Calculated properties

Within DFT (r2SCAN), ErNi2Ge2 (space group I4/mmm) is found to have a G of 53 GPa and a modulus of elasticity of 141 GPa.
Within DFT (r2SCAN), Y₂ScS₃ (space group P-3m1) is found to have a G of 51 GPa and a modulus of elasticity of 131 GPa.
H-phase Ti₂AlN was studied in DFT (r2SCAN), where its G equals 130 GPa and its modulus of elasticity equals 310 GPa. When Ti2AlN (P63/mmc) is measured, the shear modulus is 112 GPa (ultrasonic pulse echo) and the Young's modulus is 277 GPa (211 MAX phase).
Within r²SCAN+rVV10, LiTaF₆ (space group R-3) is found to have a G of 24 GPa and a modulus of elasticity of 53 GPa.